First-principles data

PdCrO2 (C2/m) was studied in revPBE, where its density of states within about 0.4 eV of the Fermi level equals 0.262 states/eV per atom and its largest spin moment on one atom equals 2.561 μB. In experiments on PdCrO2 (delafossite, R-3m), the ordered moment is 2.2 μB (single crystal, for Cr, 2 K, single-crystal neutron diffraction). MoW₂S₉ (Cmmm, No. 65) was studied in DFT-PBEsol, where its density of states within about 0.4 eV of the Fermi level equals 0.585 states/eV per atom. WO₂ (P2₁/c, No. 14) was studied in DFT-PBEsol, where its density of states within about 0.4 eV of the Fermi level equals 0.217 states/eV per atom. Sr2RuSnO6 (P4/mcc) was studied in LAK, where its density of states within about 0.4 eV of the Fermi level equals 0.169 states/eV per atom, its spin polarisation near the Fermi level equals -94.83 % and its largest spin moment on one atom equals 1.438 μB. ZnNi2O4 (Fd-3m) was studied in RPBE, where its density of states within about 0.4 eV of the Fermi level equals 0.509 states/eV per atom, its spin polarisation near the Fermi level equals 91.96 % and its largest spin moment on one atom equals 0.786 μB. Within DFT-PBE, HfTa₂C₃ (C2/m, No. 12) (+3% strain applied along the [010] axis) is found to have a density of states within about 0.4 eV of the Fermi level of 0.289 states/eV per atom, an energy relative to the unstrained cell of 14.78 meV/atom and a uniaxial stress, positive in tension of 13.65 GPa. HfNbN2 (P-1) was studied in DFT-PBEsol, where its density of states within about 0.4 eV of the Fermi level equals 0.272 states/eV per atom. BaSrHf₂Au₄Bi₄ (R3m, No. 160) (in the BaSrHf₂Pt₄Bi₄ lattice) was studied in DFT-PBE (remark: doubtful), where its density of states within about 0.4 eV of the Fermi level equals 0.472 states/eV per atom. Within DFT-PBE, LiFeNbO₄ (Imma, No. 74) (AFM, alternating (110) planes) is found to have a density of states within about 0.4 eV of the Fermi level of 0.396 states/eV per atom, a largest spin moment on one atom of 3.565 μB and an energy relative to the ferromagnetic start of 52.65 meV per Fe atom. Within DFT-PBE, In₈N₇As (Cm, No. 8) (+2% equibiaxial strain in (100)) is found to have a density of states within about 0.4 eV of the Fermi level of 0.057 states/eV per atom, an energy relative to the unstrained cell of 7.874 meV/atom and a mean in-plane stress, positive in tension of 3.571 GPa. Ni₂AuSn (P4₂/mmc, No. 131) was studied in DFT-PBEsol, where its density of states within about 0.4 eV of the Fermi level equals 0.610 states/eV per atom. Bi₃Fe₃S₈ (R3̄m, No. 166) was studied in r2SCAN+rVV10, where its density of states within about 0.4 eV of the Fermi level equals 0.440 states/eV per atom, its spin polarisation near the Fermi level equals -87.24 % and its largest spin moment on one atom equals 3.614 μB. Within DFT-PBE, L10 PtFe (remark: not the ground state) is found to have a density of states within about 0.4 eV of the Fermi level of 0.978 states/eV per atom and a largest spin moment on one atom of 2.992 μB. Experimentally, it has an ordered moment of 2.8 μB (for Fe, by neutron diffraction, on a bulk sample). Mn3SnN (R-3m) (+2.4% biaxial strain in the (0001) plane) was studied in PW91, where its density of states within about 0.4 eV of the Fermi level equals 0.669 states/eV per atom and its largest spin moment on one atom equals 2.642 μB. Experimentally, unstrained Mn3SnN (T1 tetragonal (c/a > 1)) has an ordered moment of 3.5 μB (for Mn, Mn(III) site, approximate, preliminary data, neutron diffraction). Within DFT (r2SCAN), AuInSn (Amm2, No. 38) (+2% strain applied along the [001] axis) is found to have a density of states within about 0.4 eV of the Fermi level of 0.355 states/eV per atom, an energy relative to the unstrained cell of 1.387 meV/atom and a uniaxial stress, positive in tension of 1.062 GPa. FeCoSn₂ (P2/m, No. 10) was studied in DFT-PBEsol, where its density of states within about 0.4 eV of the Fermi level equals 0.916 states/eV per atom, its spin polarisation near the Fermi level equals -41.32 % and its largest spin moment on one atom equals 1.605 μB. Within DFT-PBE, Pt₈GeSi₇ (Pm, No. 6) (applied [100]–[001] shear of +1.5%) is found to have a density of states within about 0.4 eV of the Fermi level of 0.254 states/eV per atom. Be₂Pd₃ (Fmmm, No. 69) was studied in DFT-PBE (remark: doubtful: it relaxed to a cell whose proportions differ from the given one's by over 8%), where its density of states within about 0.4 eV of the Fermi level equals 0.287 states/eV per atom. Within DFT (LDA), Ni₇Al₂Ga₂ (P6̄m2, No. 187) is found to have a density of states within about 0.4 eV of the Fermi level of 0.644 states/eV per atom. Sr4AgCuO8 (C2/m) (-4.5% biaxial strain in the (001) plane) was studied in vdW-DF-C09 (remark: doubtful), where its density of states within about 0.4 eV of the Fermi level equals 0.323 states/eV per atom. Within optB88-vdW, La₂Ni₅Cu₅ (Amm2, No. 38) (-3% equibiaxial strain in (001)) is found to have a density of states within about 0.4 eV of the Fermi level of 0.524 states/eV per atom. KMnH₃ (Pm3̄m, No. 221) (without spin polarization) was studied in DFT (LDA) (remark: doubtful), where its density of states within about 0.4 eV of the Fermi level equals 1.281 states/eV per atom. HfTi₅C₃N₃ (Pm, No. 6) (applied [001]–[010] shear of +4.5%) was studied in DFT (r2SCAN), where its density of states within about 0.4 eV of the Fermi level equals 0.305 states/eV per atom. Within DFT-PBE, 1T-LiTiS₂ (P3̄m1, No. 164) is found to have a density of states within about 0.4 eV of the Fermi level of 0.449 states/eV per atom.